First-principles data

| formula | space group | system | theory | remark | result | experiment |
|---|---|---|---|---|---|---|
| C20H14N4 | P-1 | at 3 GPa | rVV10 | - | V/N 8.4 Å^3/atom | - |
| Cs₄KCuO₂Te | P4/mmm | - | hybrid DFT (HSE06) | - | V/N 36.6 Å^3/atom | - |
| Au4Ag3CdIn | P-1 | P-1 order with 67% unlike pairs | PET-OMat-S (machine-learned potential) | - | V/N 18.6 Å^3/atom | - |
| LiBaSr₃B₃N₆ | R-3m | - | DD-r²SCANH | - | calculated minimum direct band gap 5.199 eV | - |
| Mn₃Ir₄ | I4/mmm | - | DFT (PBEsol) | doubtful | ΔE_f -0.08 eV/atom | - |
| silver bismuth diselenide | R3m | - | DFT-LDA | - | V/N 28.8 Å^3/atom | AgBiSe2 (R-3m): volume 24.77 Å³/atom (diffraction) |
| Hg6ZnCd5Se4Te8 | Fmm2 | +3.6% shear strain between [100] and [010] | DFT (PBEsol) | - | energy relative to the unstrained structure 1.077 meV/atom; tangential stress 0.310 GPa | - |
| Y₆PbGe₃Si₄ | P1 | (001) in-plane biaxial strain of -4.5% | DFT (PBEsol) | - | electronic density of states near the Fermi level (within about 0.4 eV) 0.407 states/eV per atom; energy relative to the unstrained structure 53.96 meV/atom; average in-plane stress (tensile positive) -9.549 GPa | - |
| BaCaZn4As4 | Cmmm | - | DFT (r2SCAN) | - | crystallographic density D_x 5.589 g/cm^3; average nearest-neighbor distance 2.715 Å; a-axis length 5.739 Å; b-axis lattice constant 13.46 Å; lattice constant c 5.682 Å; average nearest-neighbor distance at the 8-coordinate Zn site 2.705 Å | - |
| YCuF6 | R-3 | - | DFT (PBEsol) | - | wavenumber of the lowest-lying optical phonon at the Brillouin zone centre (negative if imaginary) 111.6 cm^-1 | - |
| Pb₃Mg₃SSe₅ | P3m1 | shear strain of +4.5% between the [0001] and [1-100] directions | hybrid DFT (HSE06) | - | calculated minimum direct band gap 1.397 eV; energy relative to the unstrained structure 6.289 meV/atom; tangential stress 1.856 GPa | - |
| InAl₅P₆ | C222 | (001) in-plane biaxial strain of -0.75% | DFT-LDA | - | electron effective mass 0.33 m_0 | - |
| Bi2YInO6 | Pc | +2.4% biaxial strain in the (001) plane, other dimensions held | DFT (PBEsol) | - | energy relative to the unstrained structure 12.78 meV/atom; average in-plane stress (tensile positive) 5.802 GPa | - |
| MgSb4O8 | P-1 | - | MACE-MPA-0 (machine-learned potential) | - | ΔE_f -1.57 eV/atom | - |
| CsCl-type cobalt monosilicide | Pm-3m | -1.6% [001] uniaxial strain | N12 | - | V/N 10.7 Å^3/atom | - |
| L12 TiPd₃ | - | - | DFT-LDA | - | V/N 14.1 Å^3/atom | volume 13.94 Å³/atom (diffraction) |